DFT results

With vdW-DF3-opt2, we obtain for Fe2As (P4/nmm) an isotropic shear modulus of 40.8 GPa, an isotropic Young's modulus of 113 GPa, an isotropic Poisson's ratio of 0.380, an elastic constant C11 of 206 GPa, an elastic constant C12 of 96.8 GPa and an elastic constant C13 of 135 GPa. In experiments on SrCO3 (Pnma), the shear modulus is 31 GPa (Brillouin scattering). Calculations on aragonite-type strontium carbonate with PBE yield an isotropic shear modulus of 28.9 GPa, an isotropic Young's modulus of 74.0 GPa, an isotropic Poisson's ratio of 0.283, an elastic constant C11 of 71.0 GPa, an elastic constant C12 of 29.2 GPa and an elastic constant C13 of 37.4 GPa. Calculations on alpha-BiBO (C2) with revPBE+D3 yield an isotropic shear modulus of 32.2 GPa, an isotropic Young's modulus of 78.8 GPa, an isotropic Poisson's ratio of 0.224, an elastic constant C11 of 223 GPa, an elastic constant C12 of 62.3 GPa and an elastic constant C13 of 66.7 GPa. Calculations on infinite-layer LaNiO2 with HSEsol yield an isotropic shear modulus of 78.2 GPa, an isotropic Young's modulus of 203 GPa, an isotropic Poisson's ratio of 0.301, an elastic constant C11 of 354 GPa, an elastic constant C12 of 149 GPa and an elastic constant C13 of 68.0 GPa.